When Nb3AsTe3 [P63/m] is calculated with r2SCAN+SOC, the density of states N(E) averaged over approximately E_F ± 0.4 eV is 0.410 states/eV per atom.
We ran PET-OMAD-S+D3(BJ) (machine-learned potential) on ScSbSe3 [No. 160] and found that its elastic constant C44 is 34.24 GPa and its Poisson's ratio (Voigt–Reuss–Hill average) is 0.248.
When SnPt3S8 [P2/m] is calculated with HLE17, the effective mass of electrons is 0.61 m0.
We ran TM on the (010) surface of InAlSe2 [P-1] (20.2 Å film) and found that its electron affinity χ is 4.1 eV.
When Pd_Se^{0} in BiPdSe [No. 198] (24-atom cell, chemical potentials of the pure elements) is calculated with MACE-MPA-0 (machine-learned potential), the defect formation enthalpy ΔH_f is 1.2 eV.
When CsRb3Li4Si2O8 [P1] is calculated with MS-PBEl (remark: doubtful: it includes the strain energy of another functional's geometry), the mixing enthalpy with respect to P-1 Rb2Li2SiO4 and P-1 Cs2Li2SiO4 is 0.379 meV atom⁻¹.
We ran BEEF-vdW on Lu_Mn in Heusler GaMnCo2 [No. 225] (substitution level 1/8) and found that its density of states N(E) averaged over approximately E_F ± 0.4 eV is 0.720 states/eV per atom, its spin polarization near E_F is 46.43 %, its net magnetic moment of the simulation cell (spin only) is 28.82 μB and its largest local spin magnetic moment μ_spin is 2.849 μB.
We ran r²SCAN on a (100)-oriented AlScGe surface [No. 63] (7.9 Å thick film) and found that its work function is 3.9 eV.
When ReW2TaSe8 [No. 25] is calculated with r2SCAN+D3(BJ), the theoretical bandgap is 0.0 eV.
When a (100)-oriented ordered Mg0.5Zn0.5O surface [No. 115] (4.9 Å thick film) is calculated with HISS, the theoretical minimum direct band gap is 4.448 eV. Measurements on Mg0.5Zn0.5O (alloy, P63mc) find a band gap of 4.5 eV (film).
When I substituting for Te (6-fold site) in Te4O9 [R-3] (1 in 8) is calculated with r²SCAN, the net magnetic moment of the simulation cell (spin only) is 1 μB and the largest local spin magnetic moment μ_spin is 0.145 μB.
We ran HSE06 on Al4In2As3Sb3 [No. 156] and found that its theoretical max. energy gap near E_F is 0.437 eV and its theoretical E_LUMO − E_HOMO is 0.437 eV.
We ran rVV10 on WAg2Se4 [No. 121] and found that its formation energy per atom is -0.2 eV per atom.
We ran PBEsol on a (100)-oriented ordered Ga0.6Al0.4P surface [No. 44] (7.7 Å thick film) and found that its surface energy σ is 0.9 J/m².
When Hf_Lu in M'-lutetium tantalate (substitution level 1/4) is calculated with WC, the net magnetic moment of the simulation cell (spin only) is 0.929 μB and the largest local spin magnetic moment μ_spin is 0.530 μB.
We ran PBEsol on Ge_W in beta-tungsten diphosphide (substitution level 1/12) and found that its ΔE_sub is 3.6 eV.
When the (010) surface of La6PAs5 [C2/m] (19.4 Å film) is calculated with r²SCAN, the mean NN distance is 3.018 Å, the separation of the film's two opposite outermost atomic planes is 17.35 Å and the minimum atomic pair distance r_min is 2.894 Å.
When Fe substituting for Pt in L12 PtNi3 [Pm-3m] (1 in 8) is calculated with AM05 (remark: doubtful: it includes the strain energy of another functional's geometry), the ΔE_sub is 0.1 eV.
We ran TM on a (100)-oriented IrHfCa surface [No. 129] (6.7 Å thick film) and found that its density of states N(E) averaged over approximately E_F ± 0.2 eV is 1.107 states/eV per atom.
We ran TM on Pd_i^{0} in PdSrF6 [No. 148] (32-atom host supercell) and found that its net magnetic moment of the simulation cell (spin only) is 0.001 μB and its largest local spin magnetic moment μ_spin is 0.694 μB.
We ran PBEsol on LaGa2Al4 [Cmmm] and found that its density of states N(E) averaged over approximately E_F ± 0.2 eV is 0.562 states/eV per atom.
When Zn substituting for Si in C40 CrSi2 [P6222] (1 in 18) is calculated with r2SCAN+rVV10 (remark: doubtful: it includes the strain energy of another functional's geometry), the ΔE_sub is 1.0 eV.
We ran r2SCAN+D3(BJ)-ATM on the (100) surface of Ti8In [I4/mmm] (17.7 Å film) (remark: doubtful: it includes the strain energy of another functional's geometry) and found that its surface energy σ is 2.5 J/m².
When Ba2As [Pnma] is calculated with PBEsol, the density of states N(E) averaged over approximately E_F ± 0.4 eV is 0.839 states/eV per atom.
We ran rVV10 on ThOHCl [No. 166] and found that its harmonic mean of the directional hole effective masses is 0.892 m0, its Hill-averaged shear modulus G_H is 30.84 GPa, its E_Hill is 76.91 GPa, its elastic constant C11 is 173.3 GPa and its elastic constant C12 is 47.21 GPa.
We ran HSE06 on the (110) surface of SrCuMnSe3 [Cmcm] (11.2 Å film) and found that its work function is 4.7 eV.
When a (100)-oriented HfSc5N4 surface [No. 12] (13.4 Å thick film) is calculated with SG4, the work function is 2.6 eV.
We ran HSE03 on a (10-10)-oriented RhScAs surface [No. 189] (17.0 Å thick film) (remark: doubtful: it includes the strain energy of another functional's geometry) and found that its surface energy σ is 1.7 J/m².
We ran PBEsol on Li_i^{0} in RhLiNa2H6 [No. 164] (60-atom cell, chemical potentials of the pure elements) and found that its defect formation enthalpy ΔH_f is 0.3 eV.
We ran HSE06 on a (101)-oriented dichromium boride surface [No. 140] (11.4 Å thick film) and found that its theoretical bandgap is 0.0 eV. When bulk Cr2B (tetragonal, I4/mcm) is measured, the band gap is 0 eV (metallic, no gap).
We ran LDA on the (110) surface of In3P2Sb [Cmc21] (8.4 Å film) and found that its ionization energy is 5.3 eV.
When Hf_Ti in Mo2Ti [No. 139] (substitution level 1/9) is calculated with HSE06 (remark: doubtful: it includes the strain energy of another functional's geometry), the ΔE_sub is 0.3 eV.